Simulation summary

HSE06 hybrid DFT predicts that Na₃Li₈CuAl₁₂O₂₄ (P3̄m1) has a volume per atom of 8 Å^3/atom.
r2SCAN meta-GGA gives Ni₂VSn (Cmcm) a volume per atom of 16 Å^3/atom. As measured, Ni2VSn (Fm-3m) has a volume of 13.74 Å³/atom (diffraction).
r²SCAN0 predicts that BaPd7ClF15 (Pm) has a volume per atom of 15 Å^3/atom.
r2SCAN meta-GGA gives BaLu₂S₄ (Pnma) a volume per atom of 25 Å^3/atom. In the lab, it shows a volume of 24.44 Å³/atom (293 K, diffraction).
r2SCAN meta-GGA predicts that NbSb3O8 (P-1) has a volume per atom of 13 Å^3/atom.
r2SCAN meta-GGA gives Ba2MgO3 (Immm) a volume per atom of 18 Å^3/atom.
HSE06 hybrid DFT gives SrCaTi₂O₆ (Pmn2₁) a volume per atom of 12 Å^3/atom.
r²SCAN+rVV10 predicts that InAlTe₂ (I4̄2d) has a volume per atom of 33 Å^3/atom.
r²SCAN+rVV10 gives Ba₃Pb₆Te₂Se₇ (P3̄1m) a volume per atom of 32 Å^3/atom.
r²SCAN+rVV10 predicts that SbP₄ (C2/m) has a volume per atom of 22 Å^3/atom.
HSE06 hybrid DFT predicts that OsGa₂ (Fddd) has a volume per atom of 14 Å^3/atom.
r²SCAN+U predicts that Ba₃Ni₂Cr(P₂O₇)₃ (P1̄) has a volume per atom of 13 Å^3/atom.
r²SCAN+rVV10 gives WS4 (C2/c) a volume per atom of 23 Å^3/atom.
r2SCAN meta-GGA gives ScTi₂N (Cmmm) a volume per atom of 15 Å^3/atom.
r2SCAN meta-GGA predicts that SrB2O3F2 (P21) has a volume per atom of 10 Å^3/atom.
r2SCAN meta-GGA predicts that Cu2S (P43212) has a volume per atom of 15 Å^3/atom. When it is measured, the volume is 15.02 Å³/atom (diffraction).
r²SCAN+rVV10 gives TlAgCdTe₂ (Pnma) a volume per atom of 30 Å^3/atom.
r2SCAN meta-GGA predicts that Li3Y7Ge2S8 (R3m) has a volume per atom of 23 Å^3/atom.
r²SCAN+rVV10 gives Cs₂Ti₉Pb₅Bi₆ (Fmmm) a volume per atom of 27 Å^3/atom.
r2SCAN meta-GGA gives BeZnSi₂As₄ (I4̄) a volume per atom of 20 Å^3/atom.
r2SCAN meta-GGA gives Mn4Fe8Ru2Si4Bi5 (Cmmm) a volume per atom of 16 Å^3/atom.
r2SCAN meta-GGA gives Gd₂ZrO₅ (Cmcm) a volume per atom of 16 Å^3/atom.
r²SCAN+rVV10 gives RbYO₂ (R3̄m) a volume per atom of 17 Å^3/atom.
r²SCAN+U+rVV10 predicts that CoMnO₄ (Pmc2₁) has a volume per atom of 10 Å^3/atom.